DFT results

## tetragonal TaRu₂Al (I-4m2, No. 119)
GGA-PBEsol results
formation energy per atom: -0.39 eV atom⁻¹

## cubic ordered Mg₀.₇₅Hg₀.₂₅Te (P-43m, No. 215), uniaxial [001] strain of +3%
PET-OMat-S (machine-learned potential) results
lowest ω_opt(Γ) (< 0 if imaginary): 31.78 cm^-1

## rhombohedral Ti₃Bi₂ (R-3m, No. 166)
PET-OMat-S (machine-learned potential) results
VRH shear modulus G: 34.03 GPa
Young's modulus E in the Hill approximation: 88.90 GPa
c11: 122.9 GPa
c12: 63.32 GPa
c13: 50.01 GPa
c33: 116.7 GPa

## monoclinic Mg₂Zn₃HgO₆ (C2, No. 5)
BEEF-vdW results
V/N: 11.1 Å3/atom

## Sc2B2AlN5 (R3m)
HISS results
theoretical E_g: 2.00 eV

## Sr2AgMg (Amm2), on the lattice of Sr2AgZn
r2SCAN meta-GGA results
electron-phonon mass enhancement parameter λ: 0.324
300 K electron mean free path: 8.319 nm

## rhombohedral In₄GaP₂Sb₃ (R3m, No. 160), under biaxial strain of +1% in the (0001) plane
r2SCAN meta-GGA results
ε_⊥ (normal to the (0001) plane): -0.571 %

## rhombohedral barium plumbate (BaPbO₃) (R-3, No. 148)
GGA-PBEsol results
V/N: 17.3 Å3/atom
measured: BaPbO3 (C2/m): volume 15.47 Å³/atom (diffraction)

## Cd2SnO4 (Pbam)
r²SCAN+SOC results
V/N: 12.7 Å3/atom
measured: volume 12.51 Å³/atom (diffraction)

## BaN6 (Fddd)
r²SCAN+D3(BJ) results
average electron effective mass: 0.82 m_0

## tetragonal AlB₂N₃ (I-4m2, No. 119), under biaxial strain of -0.5% in the (001) plane
GGA-PBEsol results
remark: without LO-TO splitting
ω_max(Γ): 1114 cm^-1

## orthorhombic GaAlBSb₃ (Imm2, No. 44)
DFT-LDA results
VRH shear modulus G: 41.55 GPa
Young's modulus E in the Hill approximation: 103.6 GPa
Poisson's ratio from the Hill-averaged bulk and shear moduli: 0.246
empirically estimated Vickers hardness: 6.274 GPa
longitudinal sound velocity v_l (polycrystalline): 4.787 km s⁻¹

## BeCd5S4Se2 (Cm)
HISS results
theoretical min. direct gap: 2.515 eV

## coesite (SiO2) (C2/c), +1.2% biaxial strain in the (100) plane
r²SCAN+D3(BJ) results
theoretical E_g: 6.42 eV
measured: unstrained SiO2 (phase not stated): band gap 9.1 eV (298 K)

## monoclinic Hf₂CrMn₂Fe (C2/m, No. 12)
GGA-PBEsol results
bulk modulus: 194 GPa

## tetragonal Cs₂ZrBr₅I (I4mm, No. 107)
GGA-PBEsol results
lowest ω_opt(Γ) (< 0 if imaginary): 20.93 cm^-1